In experiments on CS14 (R-3m) at ambient pressure, the volume is 25.30 Å³/atom (diffraction).
Task: estimate the r2SCAN+D3(BJ) result for CS14 (R-3m) (P = 8 GPa).
Answer: volume 19.2 Å³ per atom

Task: estimate the r²SCAN result for Au2AgSn4 (R-3m) (P = 4.5 GPa).
Answer: volume 22.8 Å³ per atom

Q: What does r²SCAN give for Pt4Rh (I4/m)?
A: The volume is 15.0 Å³ per atom.

When TiO2 (Pnma) is measured, the volume is 11.43 Å³/atom (diffraction).
Task: estimate the PET-OMAD-S (machine-learned potential) result for ramsdellite TiO2.
Answer: volume 11.3 Å³ per atom

Q: What does r²SCAN give for MgCd2Hg2Te5 (R3m)?
A: The volume is 35.1 Å³ per atom.

Q: What does DFT-LDA give for YScCSe (P63mc)?
A: The volume is 17.2 Å³ per atom.

Q: What does GGA-PBEsol give for Y3Co4As4 (Immm)?
A: The volume is 16.3 Å³ per atom.

Q: What does EAM (force field) give for Ti2PdNi3Al2 (P3m1) (+2% uniaxial strain along [1-100])?
A: The volume is 15.6 Å³ per atom.

Q: What does HSE give for Sr5O4Se (C2/m)?
A: The volume is 20.5 Å³ per atom.

Task: estimate the r2SCAN+rVV10 result for FeWO4Cl (Pmmn) (parallel spins).
Answer: volume 16.7 Å³ per atom

Task: estimate the PET-OMat-S (machine-learned potential) result for Ta6W5Ru (Immm).
Answer: volume 16.9 Å³ per atom

Task: estimate the r2SCAN+D3(BJ) result for Hf3VS2Se6 (P3m1).
Answer: volume 23.2 Å³ per atom